Simulation summary

Calculations on Mg₂PdZn (No. 123) (uniaxially strained by -0.5% along [001]) with GGA-PBEsol (remark: without LO-TO splitting) yield a maximum zone-center phonon frequency (no LO-TO splitting) of 300 cm-1. With MACE-MPA-0 (machine-learned potential), we obtain for TaNbCN (No. 123) (remark: without LO-TO splitting) a maximum zone-center phonon frequency (no LO-TO splitting) of 460 cm-1. With GGA-PBEsol, we obtain for strontium hafnate (SrHfO₃) (No. 74) (uniaxially strained by +0.5% along [100]) (remark: without LO-TO splitting) a maximum zone-center phonon frequency (no LO-TO splitting) of 817 cm-1. Calculations on hexagonal Rb3Sb (P63/mmc) (-4.5% uniaxial strain along [1-100]) with GGA-PBEsol (remark: without LO-TO splitting) yield a maximum zone-center phonon frequency (no LO-TO splitting) of 102 cm-1. With MACE-MPA-0 (machine-learned potential), we obtain for Ba₂ZrTiO₆ (No. 225) (remark: without LO-TO splitting) a maximum zone-center phonon frequency (no LO-TO splitting) of 737 cm-1. Calculations on B₂NP (No. 160) with MACE-MPA-0 (machine-learned potential) (remark: without LO-TO splitting) yield a maximum zone-center phonon frequency (no LO-TO splitting) of 767 cm-1. With LAK, we obtain for NaCl-type cesium chloride (remark: without LO-TO splitting) a maximum zone-center phonon frequency (no LO-TO splitting) of 116 cm-1. When CsCl (Pm-3m) is measured, the highest zone-centre phonon is 101 cm⁻¹ (film, far-infrared transmission). Calculations on γ-GaSe (R3m) (-1.2% biaxial strain in the (0001) plane) with PET-OMAD-S+D3(BJ) (machine-learned potential) (remark: without LO-TO splitting) yield a maximum zone-center phonon frequency (no LO-TO splitting) of 312 cm-1. Measurements on unstrained GaSe (γ, R3m) find a highest zone-centre phonon of 307.4 cm⁻¹ (single crystal, 298 K, A1 mode, Raman scattering). With GGA-PBEsol, we obtain for a sheet of MoSe2 (-1% biaxial strain in its plane) (remark: without LO-TO splitting) a maximum zone-center phonon frequency (no LO-TO splitting) of 358 cm-1. With PET-OMat-S (machine-learned potential), we obtain for In₂AuSb₃ (No. 44) (remark: without LO-TO splitting) a maximum zone-center phonon frequency (no LO-TO splitting) of 153 cm-1. With MACE-MPA-0 (machine-learned potential), we obtain for AlBSb₂ (No. 160) (remark: without LO-TO splitting) a maximum zone-center phonon frequency (no LO-TO splitting) of 458 cm-1. Calculations on NbRuC (No. 189) with PET-MAD-S 1.6 (machine-learned potential) (remark: without LO-TO splitting) yield a maximum zone-center phonon frequency (no LO-TO splitting) of 440 cm-1. Calculations on Al₄PAs₂Sb (No. 38) with SevenNet-l3i5+D3(BJ) (machine-learned potential) (remark: without LO-TO splitting) yield a maximum zone-center phonon frequency (no LO-TO splitting) of 383 cm-1. With Tersoff (force field), we obtain for Ge9Si (I-4m2) (+3.6% shear strain between [001] and [100]) (remark: without LO-TO splitting) a maximum zone-center phonon frequency (no LO-TO splitting) of 435 cm-1. With DFT-LDA, we obtain for GaAlAs₂ (No. 115) (at the lattice parameters of GaAlP₂) (remark: without LO-TO splitting) a maximum zone-center phonon frequency (no LO-TO splitting) of 422 cm-1. Calculations on Li6O2ClBr (P4/mmm) with MACE-MPA-0 (machine-learned potential) (remark: without LO-TO splitting) yield a maximum zone-center phonon frequency (no LO-TO splitting) of 533 cm-1. Calculations on LiCu₃Sn₂ (No. 164) with PET-MAD-S 1.6 (machine-learned potential) (remark: without LO-TO splitting) yield a maximum zone-center phonon frequency (no LO-TO splitting) of 316 cm-1. With DFT-LDA, we obtain for iridium monosilicide (IrSi) (No. 198) (remark: without LO-TO splitting) a maximum zone-center phonon frequency (no LO-TO splitting) of 365 cm-1. With GGA-PBEsol, we obtain for B1 barium sulfide (uniaxially strained by -2% along [001]) (remark: without LO-TO splitting) a maximum zone-center phonon frequency (no LO-TO splitting) of 175 cm-1. Experiment gives unstrained BaS (Fm-3m) a highest zone-centre phonon of 150 cm⁻¹ (infrared reflection TO mode). With PET-MAD-S 1.6+D3(BJ) (machine-learned potential), we obtain for platinum disulfide (PtS₂) (No. 164) (under biaxial strain of +1.6% in the (0001) plane, other dimensions fixed) (remark: doubtful: it relaxed to a cell whose proportions differ from the given one's by over 8%; without LO-TO splitting) a maximum zone-center phonon frequency (no LO-TO splitting) of 340 cm-1. Experimentally, PtS2 (P-3m1) has a highest zone-centre phonon of 343 cm⁻¹ (film, Raman). With PET-OMAD-S (machine-learned potential), we obtain for HgZnSeTe (No. 25) (remark: without LO-TO splitting) a maximum zone-center phonon frequency (no LO-TO splitting) of 186 cm-1. Calculations on Ni₅B (No. 139) with PET-OMat-S (machine-learned potential) (remark: without LO-TO splitting) yield a maximum zone-center phonon frequency (no LO-TO splitting) of 677 cm-1. With GGA-PBEsol, we obtain for zinc oxide (ZnO) (No. 216) (under biaxial strain of +3% in the (111) plane, other dimensions fixed) (remark: without LO-TO splitting) a maximum zone-center phonon frequency (no LO-TO splitting) of 346 cm-1. When ZnO (P63mc) is measured, the highest zone-centre phonon is 552 cm⁻¹ (the silent B1 mode, at 10 K, by inelastic neutron scattering, on a single crystal). With PET-OMat-S (machine-learned potential), we obtain for rock-salt hafnium nitride ((001) plane strained biaxially by -1.5%) (remark: without LO-TO splitting) a maximum zone-center phonon frequency (no LO-TO splitting) of 515 cm-1. Calculations on MgZnSe₂ (No. 160) (+3% [0001] uniaxial strain, lateral dimensions fixed) with GGA-PBEsol (remark: without LO-TO splitting) yield a maximum zone-center phonon frequency (no LO-TO splitting) of 277 cm-1. Calculations on rutile tin dioxide ((110) plane strained biaxially by +2.4%) with r²SCAN+D3(BJ) (remark: without LO-TO splitting) yield a maximum zone-center phonon frequency (no LO-TO splitting) of 738 cm-1. In experiments on unstrained SnO2 (P42/mnm), the highest zone-centre phonon is 781 cm⁻¹ (Raman). With r²SCAN, we obtain for 6H-silicon carbide (input structure: variant 2 in space group P63mc) (remark: without LO-TO splitting) a maximum zone-center phonon frequency (no LO-TO splitting) of 955 cm-1. As measured, SiC (3C (zinc blende), F-43m) has a highest zone-centre phonon of 797.5 cm⁻¹ (292 K, FTIR reflectance). Calculations on SiWO₄ (No. 65) (at the lattice parameters of SiGeO₄) with GGA-PBEsol (remark: without LO-TO splitting) yield a maximum zone-center phonon frequency (no LO-TO splitting) of 1031 cm-1. Calculations on FeNi (No. 123) (at the lattice parameters of FePt) with EAM (force field) (remark: without LO-TO splitting) yield a maximum zone-center phonon frequency (no LO-TO splitting) of 215 cm-1. Calculations on CdZnGa4O8 (F-43m) with GFN1-xTB (tight binding) (remark: without LO-TO splitting) yield a maximum zone-center phonon frequency (no LO-TO splitting) of 530 cm-1. Calculations on Li₃LaBi₂ (No. 164) (under biaxial strain of +2% in the (0001) plane, other dimensions fixed) with r²SCAN+D3(BJ)-ATM (remark: without LO-TO splitting) yield a maximum zone-center phonon frequency (no LO-TO splitting) of 333 cm-1. With GGA-PBE, we obtain for delta′-niobium nitride (uniaxially strained by +1.6% along [0001]) (remark: without LO-TO splitting) a maximum zone-center phonon frequency (no LO-TO splitting) of 618 cm-1.